Calculated properties

According to r2SCAN meta-GGA, Ru3Co4Ga (P4/mmm) (on the lattice of Fe3Co4Ga) has a magnetic moment of 1.3 μB/atom.
At the DFT (PBEsol) level, tetragonal CrCuGa2Ir2Ti2 (P-4m2, no. 115) shows a magnetic moment of 0.1 μB/atom.
According to rev-vdW-DF2, tetragonal Ca2ClFeO3 (P4/nmm, no. 129) has a magnetic moment of 0.6 μB/atom.
According to DFT-LDA, Co (Fm-3m) (-1% uniaxial strain along [001]) has a magnetic moment of 1.5 μB/atom. As measured, unstrained Co (fcc, Fm-3m) has a saturation moment per atom of 1.7 μB (bulk phase value).
At the r2SCAN+SOC level, BaFe2SnO6 (P4/mmm) shows a magnetic moment of 0.8 μB/atom.
At the DFT (PBEsol) level, triclinic Cr3Se4 (P-1, no. 2) ((001) in-plane biaxial strain of +3%) shows a magnetic moment of 0.0 μB/atom.
According to TASK, CuCo2Sn2 (Pmma) (-0.8% biaxial strain in the (100) plane) has a magnetic moment of 0.2 μB/atom.
According to DFT (PBEsol), YFe2Al2 (I4/mmm) has a magnetic moment of 0.3 μB/atom.
At the r2SCANh level, ilmenite NiTiO3 (R-3) shows a magnetic moment of 0.4 μB/atom. When it is measured, the saturation moment per atom is 0.446 μB (in a saturating field, 1.5 K, pulsed-field magnetisation).
According to mTASK, tetragonal CrF6Ta (P4/mmm, no. 123) (P4/mmm ordering, 33% unlike pairs) has a magnetic moment of 0.3 μB/atom.
At the HSE06 hybrid DFT level, monoclinic NiPd2 (C2/m, no. 12) (at 16 gigapascals) shows a magnetic moment of 0.6 μB/atom.
According to SOGGA11, tetragonal CrNi2Rh (I-4m2, no. 119) has a magnetic moment of 0.0 μB/atom.
According to revTPSS, hexagonal Cu3V (P6_3/mmc, no. 194) has a magnetic moment of 0.0 μB/atom.
At the rev-vdW-DF2 level, monoclinic PtS4V (Cm, no. 8) (120° spiral spin structure) shows a magnetic moment of 0.0 μB/atom.
According to rev-vdW-DF2+U+SOC, cubic Ba2FeO6Ru (Fm-3m, no. 225) has a magnetic moment of 0.7 μB/atom.
At the r2SCAN meta-GGA level, cubic ordered RhCoHgAl0.75Ga0.25 (P-43m, no. 215) (at 3 gigapascals) shows a magnetic moment of 0.3 μB/atom.
At the HISS level, CrPt4Ni3 (I4/mmm) (-3.6% uniaxial strain along [001]) shows a magnetic moment of 1.0 μB/atom.
At the PBEsol+SOC level, tetragonal FeRh7 (I4/mmm, no. 139) shows a magnetic moment of 0.4 μB/atom.
According to SCAN, TiAgF6 (P-1) has a magnetic moment of 0.1 μB/atom.
At the DFT (PBEsol) level, orthorhombic Co2Ir6Ni (Fmmm, no. 69) (lattice parameters set to Co2Pt6Ni values) shows a magnetic moment of 0.4 μB/atom.
At the PBEsol+U level, a sheet of AmOCl shows a magnetic moment of 2.0 μB/atom.
According to DFT (PBEsol), tetragonal Ni2Si2U (P4/nmm, no. 129) has a magnetic moment of 0.3 μB/atom.
According to DFT-LDA, orthorhombic Co2MnPd5 (Cmmm, no. 65) has a magnetic moment of 1.1 μB/atom.
At the HSE03 level, rhombohedral AlCu4Ni2 (R3m, no. 160) shows a magnetic moment of 0.2 μB/atom.